YbNi4Cd (F-43m): theory against experiment

### Lattice constant a
| source | value | notes |
|---|---|---|
| r²SCAN | 6.93 Å | calculated |
| GGA-PBEsol | 6.892 Å | calculated |
| expt. | 6.975 Å | single crystal, 295 K, powder XRD with Si standard |